DFT results

Zr2Ge2SbTe (No. 99) / PBEsol with the coupling to phonons / electronic heat capacity coefficient γ_el: 5.63 mJ/(mol K²)
TaMoSe3Cl (No. 156) / r2SCAN+D4 / electron DOS mass: 2.25 m_0 / smallest splitting between the lowest and next conduction bands near the conduction band minimum: 1.06 eV / effective electron mass m_n* in the direction of lowest mass: 0.56 m_0 / energy separation to the next conduction band at the CBM: 1.10 eV / m*_DOS,h: 2.45 m_0 / minimum splitting between the top two valence bands near the VBM: 0.89 eV
LiInS2 (Pmc21) / HSE06+D3 / net spin moment: 0.00 Bohr magnetons per atom
Ba2BiNbO6 (R-3) / the Wannier-Mott model (on r2SCAN's masses and permittivity) / E_b (Wannier-Mott): 0.104 eV / Wannier exciton Bohr radius a_X: 12.7 Å
NaSnN (P63mc) / r2SCAN / mass density: 4.94 g/cm^3 / decomposition energy ΔE_d (compound minus competing phases): 13 meV per atom
CaMgZr2N4 (No. 166) / r2SCAN / mass density: 5.09 g/cm^3 / decomposition energy ΔE_d (compound minus competing phases): 13 meV per atom / E_coh per atom: 5.97 eV/atom
NaLiF2 (P3m1) / r2SCAN+rVV10 / V/N: 11.3 Å³ per atom
Al2TeO6 (P-31m) / HSE06 / theoretical minimum direct band gap: 3.60 eV
RbBeBr3 (No. 160) / r2SCAN / V/N: 33.8 Å³ per atom
Rb3Cu3Sb2 (R-3m), no spin / HSE06 / V/N: 32.2 Å³ per atom
W3Pt (P21/m) / r2SCAN / net spin moment: 0.00 Bohr magnetons per atom
SiCl2 (Pnma) / r2SCAN+rVV10 / V/N: 27.2 Å³ per atom [experimental value: SiCl2 (C2/c): volume 30.35 Å³/atom (293 K, diffraction)]